Within rVV10, SnSiSSe3 [P3m1] is found to have a ΔEf of -0.28 eV atom⁻¹.

Mg5O2Te3 [I-4m2] was studied in GGA-PBEsol, where its calculated Eg^dir equals 1.315 eV.

Within HSE, GaSi3Y4 [Cm] is found to have a calculated E_gap of 0.00 eV.

SSe3SnTi [P3m1] (P = 1.5 GPa) was studied in r2SCAN+rVV10 (remark: without LO-TO splitting), where its highest optical phonon frequency at Γ equals 321 1/cm.

Within r²SCAN, K4Pt2SeS3 [C2] is found to have a static relative permittivity of 8.6.

Al6As3PSb2 [P-4m2] was studied in r²SCAN, where its mass per unit volume equals 3.733 g cm⁻³, its average nearest-neighbor distance ⟨dNN⟩ equals 2.490 angstrom, its cell parameter a equals 4.107 angstrom, its c-axis lattice parameter equals 17.43 angstrom and its average of the 4 shortest interatomic distances from the Al site equals 2.518 angstrom.

Experiment gives unstrained BiCuOS0.5Se0.5 (alloy, P4/nmm) a band gap of 0.89 eV (infrared diffuse reflectance). Within HSE06+D3(BJ), Bi2Cu2O2SSe [P4mm] (uniaxial [001] strain of +1.2%) is found to have a calculated Eg^dir of 1.700 eV, a strain energy per atom of 0.563 meV/atom and an axial stress under uniaxial loading (tensile positive) of 0.978 GPa.

CsI2O6Rb [Pm] was studied in vdW-DF3-opt2, where its hole effective mass (harmonic mean over directions) equals 0.680 m₀.

IO3Rb [R3m] was studied in HSE (remark: doubtful: two programs disagree under PBEsol), where its average nearest-neighbor distance ⟨dNN⟩ equals 2.057 angstrom.

AgNbPtRh [I-4m2] was studied in r²SCAN, where its ρab (phonon-limited, 300 K) equals 13.13 micro-ohm cm, its phonon-limited resistivity along the c axis at 300 K equals 7.656 micro-ohm cm, its e-ph coupling constant equals 0.218 and its electron mean free path at 300 K equals 11.83 nm.

Mg5S4Se [I4/mmm] was studied in r²SCAN, where its hole effective mass (harmonic mean over directions) equals 0.509 m₀.

Within GLLB-SC, K3RbGe2As4 [Cm] is found to have a calculated Eg^dir of 2.194 eV.